With PBE, we obtain for ZrAlC2 (P4/mmm) a bulk modulus of 188 GPa.
With PET-MAD-S 1.6 (machine-learned potential), we obtain for osmium diselenide (Pnnm) a bulk modulus of 166 GPa.
Calculations on GeSn6C (Pm) with LDA yield a bulk modulus of 55 GPa.
With PET-OMat-S (machine-learned potential), we obtain for BaSrIn4P4 (P-3m1) a bulk modulus of 48 GPa.
With PBE, we obtain for Li2MgSb (P4/mmm) (on the lattice of Li2MgBi) a bulk modulus of 26 GPa.
As measured, GaSb (F-43m) has a bulk modulus of 56.1 GPa (4-coordinated). With PBEsol+D3, we obtain for zinc-blende GaSb (F-43m) a bulk modulus of 56 GPa.
Calculations on Cs2AgInI6 (P4/mmm) with PET-OMAD-S (machine-learned potential) yield a bulk modulus of 20 GPa.
With MACE-MPA-0 (machine-learned potential), we obtain for Re3P (I-42m) a bulk modulus of 372 GPa.
Experiment gives SbBiSe2Te (alloy, R-3m) a bulk modulus of 46.5 GPa (high-pressure X-ray diffraction). Calculations on SbBiSe2Te (R3m) with PET-OMAD-S+D3(BJ) (machine-learned potential) yield a bulk modulus of 54 GPa.
With PBEsol, we obtain for InYN2 (R3m) a bulk modulus of 122 GPa.
Calculations on MnFe2Ni3 (P4/mmm) with PET-OMat-S (machine-learned potential) yield a bulk modulus of 154 GPa.
With SevenNet-0 (machine-learned potential), we obtain for FeCoPd2 (Pmmm) a bulk modulus of 117 GPa.